With r2SCAN+rVV10, we obtain for ReCu$_{2}$Cl$_{6}$ (P-3, #147) a net magnetization of 0.00 Bohr magnetons per atom.
Calculations on Ni$_{2}$CoZrP (Pmm2, #25) (no spin) with r2SCAN+rVV10 yield a V/N of 12.8 Å^3/atom.
With r²SCAN, we obtain for CuNiSi$_{2}$ (P-3m1, #164) a V/N of 12.2 Å^3/atom.
With r²SCAN, we obtain for TiMnH (P4/nmm) a bulk modulus B of 99 GPa.
With r2SCAN+rVV10, we obtain for the (010) surface plane of nitrogen(IV) oxide (NO$_{2}$) (P1, #1) (remark: may be polar) a specific surface energy of 0.31 J/m2.
With r²SCAN, we obtain for NaAu3Sn4 (P63mc) a V/N of 24.0 Å^3/atom.
With r2SCAN+rVV10, we obtain for InC$_{2}$ (P2$_{1}$/m, #11) a V/N of 16.9 Å^3/atom.
With HSE, we obtain for C$_{21}$N (P-1, #2) a calculated bandgap energy of 0.00 eV.
Calculations on Cr$_{3}$La (P4/nmm, #129) with r²SCAN yield a mass density of 5.70 g/cm^3, a ΔE vs. competing phases of 333 meV per atom, a cohesive energy (E$_{coh}$) of 3.27 eV/atom and a density of states at the Fermi level of 0.84 per eV per atom.
With r2SCAN+rVV10, we obtain for SnCuPt$_{3}$Ge$_{3}$ (Pm, #6) a formation energy per atom of -0.33 eV/atom.
Calculations on NiY$_{3}$O$_{6}$ (P2/m, #10) with r2SCAN+U yield a formation energy per atom of -3.08 eV/atom.
Calculations on InFeCa (I4/mmm, #139) with r²SCAN yield a mass density of 5.18 g/cm^3, a ΔE vs. competing phases of 356 meV per atom, a cohesive energy (E$_{coh}$) of 3.08 eV/atom and a density of states at the Fermi level of 0.49 per eV per atom.
With r²SCAN, we obtain for AlGa$_{2}$B$_{3}$ (P-1, #2) a mass density of 4.33 g/cm^3, a ΔE vs. competing phases of 93 meV per atom, a cohesive energy (E$_{coh}$) of 4.59 eV/atom and a density of states at the Fermi level of 0.21 per eV per atom.
With r²SCAN, we obtain for CrMn$_{3}$Se$_{6}$ (R-3, #148) a net magnetization of 1.50 Bohr magnetons per atom.
Calculations on PdVSb$_{2}$ (P-3m1, #164) with r2SCAN+rVV10 yield a largest site-resolved magnetic moment of 2.21 μB, a magnetization of 0.00 T, a magnitude of the spin polarisation of the Fermi-level density of states of 0.00 % and an energy of the lowest non-ferromagnetic order relative to the ferromagnetic state of -34 meV per magnetic atom.
Calculations on ScFeZn$_{2}$O$_{5}$ (Pbam, #55) with r2SCAN+U yield a mass density of 4.98 g/cm^3 and a ΔE vs. competing phases of 15 meV per atom.
With r²SCAN, we obtain for tetragonal pentavanadium trisilicide a V/N of 12.8 Å^3/atom. Experimentally, V5Si3 (I4/mcm) has a volume of 13.21 Å³/atom (diffraction).
Calculations on MnMgLi$_{4}$N$_{4}$ (Pmmn, #59) with r2SCANh yield a calculated minimum vertical gap between the valence and conduction bands of 1.08 eV, a mass density of 2.69 g/cm^3 and a ΔE vs. competing phases of 102 meV per atom.
Calculations on HfSc$_{2}$Si (I4$_{1}$, #80) with r²SCAN yield a calculated bandgap energy of 0.00 eV.
Calculations on MgBa$_{2}$O$_{3}$ (C2/c, #15) with HSE yield a calculated minimum vertical gap between the valence and conduction bands of 5.08 eV.
Calculations on GeS2 (P6222) with r2SCAN+rVV10 yield a calculated minimum vertical gap between the valence and conduction bands of 1.72 eV.
With r2SCAN+rVV10, we obtain for AuMnTiP (P2$_{1}$/m, #11) a V/N of 14.2 Å^3/atom.
Calculations on FeMn$_{3}$Sc$_{2}$ (P6$_{3}$/mmc, #194) with GGA-PBEsol yield a mass density of 6.48 g/cm^3, a ΔE vs. competing phases of -10 meV per atom and a density of states at the Fermi level of 0.84 per eV per atom.
Calculations on Bi$_{2}$PoTe$_{2}$ (C2/m, #12) with r2SCAN+rVV10 yield a shear modulus of 19 GPa and a Young's modulus (Y) of 47 GPa.
Calculations on PtB (P63/mmc) with GGA-PBEsol yield a shear modulus of 54 GPa and a Young's modulus (Y) of 151 GPa.
With r2SCAN+rVV10, we obtain for GaAu$_{3}$ZnSe$_{4}$ (P4/nmm, #129) a V/N of 23.4 Å^3/atom.
With r²SCAN, we obtain for ZrSi$_{6}$ (C2/m, #12) a net magnetization of 0.00 Bohr magnetons per atom.
With r2SCAN+rVV10, we obtain for Co$_{4}$MnV$_{3}$ (Im-3m, #229) a mass density of 7.80 g/cm^3, a ΔE vs. competing phases of 31 meV per atom, a cohesive energy (E$_{coh}$) of 4.93 eV/atom and a density of states at the Fermi level of 0.49 per eV per atom.
Calculations on Cu2ZnFeAl3Te8 (P-421m) with r2SCAN+rVV10 yield a calculated bandgap energy of 0.26 eV.
With r²SCAN, we obtain for ReZrSi (P4/nmm, #129) a formation energy per atom of -0.59 eV/atom.
Calculations on the Fe$_{3}$Mn$_{2}$Ge$_{3}$(110) surface (Cmcm, #63) with r²SCAN yield an E$_{vac}$ − E$_{F}$ of 4.92 eV.
With r2SCAN+rVV10, we obtain for ScHfC2N5 (Cmcm) a formation energy per atom of -0.95 eV/atom.